First-principles data

CrO3 [Ama2], -3.6% biaxial strain parallel to (001); GGA-PBE; directionally averaged hole effective mass (harmonic mean): 2.547 m_0
Y2Sc2GaN5 [I4/mmm]; GGA-PBE (remark: doubtful: the gap is so narrow that the bands may be inverted); CBM effective mass: 0.20 m_0
Hf2Ti2C3N [R-3m], +1.5% strain applied along the [0001] axis; PET-OMAD-S (machine-learned potential); volume per atom: 11.0 Å³ per atom
Zr3Ge3N8 [C2], -0.5% biaxial strain parallel to (100); SevenNet-l3i5 (machine-learned potential); ΔE vs. the undeformed cell: 0.349 meV per atom; ⟨σ∥⟩ (tension positive): -0.848 GPa
alpha-Si3N4, -1% strain applied along the [0001] axis; PW91; theoretical electronic band gap: 4.50 eV [experimental value: unstrained Si3N4 (P31c): optical gap 5.6 eV (powder, diffuse reflectance edge)]
In2GaAs2Sb [I4mm]; PET-MAD-S 1.6 (machine-learned potential) (remark: without LO-TO splitting); highest phonon wavenumber at q = 0 (without LO–TO splitting): 178 1/cm
W2MoO9 [Cmmm], at 7.5 GPa; GGA-PBE (remark: doubtful); CBM effective mass: 0.24 m_0
Ir3O8 [Cmmm]; LDA; formation enthalpy: -0.88 eV/atom
ordered CdS0.5Se0.5 [P3m1], P3m1 ordering, 50% unlike pairs; GGA-PBEsol; volume per atom: 26.3 Å³ per atom
rhombohedral BiFeO3, at 20 GPa; GGA-PBE; CBM effective mass: 1.39 m_0
RuNiAl4 [R-3m]; MACE-MPA-0 (machine-learned potential) (remark: without LO-TO splitting); highest phonon wavenumber at q = 0 (without LO–TO splitting): 298 1/cm
YSc2Al3N6 [Cm]; r²SCAN; CBM effective mass: 0.39 m_0
MnFeNi2 [Pmmm], +3.6% shear strain between [010] and [001]; GGA-PBEsol (remark: not the ground state); theoretical electronic band gap: 0.00 eV
Sb2RuCoO6 [P4mm], at 2 GPa; rev-vdW-DF2; unit-cell edge length a: 3.720 angstrom; c lattice constant: 8.889 angstrom; density ρ: 6.744 g/cm3; avg. NN distance rNN: 1.989 angstrom; distance from cobalt to the closest atom in its first coordination shell: 1.909 angstrom; distance from cobalt to the furthest atom in its first coordination sphere: 1.962 angstrom
MgSnO2 [P4mm]; HSE06@PBE; theoretical lowest direct bandgap: 2.784 eV
InAg3O2 [R-3m]; SevenNet-0 (machine-learned potential); formation enthalpy: -0.25 eV/atom
WMoS2Se2 [P3m1], at 0.5 GPa; PBE0@PBE; theoretical lowest direct bandgap: 2.524 eV [experimental value: WMoS2Se2 (alloy, P63/mmc): optical gap 1.74 eV (nanostructure, UV-Vis absorbance)]
CO2 [R32]; MACE-MPA-0 (machine-learned potential); volume per atom: 9.5 Å³ per atom [experimental value: CO2 (Pa-3): volume 14.82 Å³/atom (150 K, diffraction)]
MoVS2Se2 [P-6m2], +2.4% biaxial (0001) strain at constant perpendicular cell length; PBE+D3(BJ); magnetic moment: 0.15 μB/atom
BaAl2HfO6 [Imm2]; GGA-PBE; directionally averaged hole effective mass (harmonic mean): 1.186 m_0
Ti4RhAl7 [Pmmm]; r²SCAN; volume per atom: 15.5 Å³ per atom
YAgSTe [Pmm2], +1% biaxial strain parallel to (001); GGA-PBEsol (remark: doubtful: the gap is so narrow that the bands may be inverted); CBM effective mass: 0.42 m_0
Pt6GeSi2 [P-6], +1% strain applied along the [0001] axis; r²SCAN; unit-cell edge length a: 6.511 angstrom; c lattice constant: 3.653 angstrom; density ρ: 16.09 g/cm3; avg. NN distance rNN: 2.449 angstrom; distance from germanium to the closest atom in its first coordination shell: 2.412 angstrom; distance from germanium to the furthest atom in its first coordination sphere: 2.412 angstrom
In2Ga2SeTe3 [Fmm2], -1.2% biaxial strain parallel to (001); GGA-PBE; volume per atom: 29.8 Å³ per atom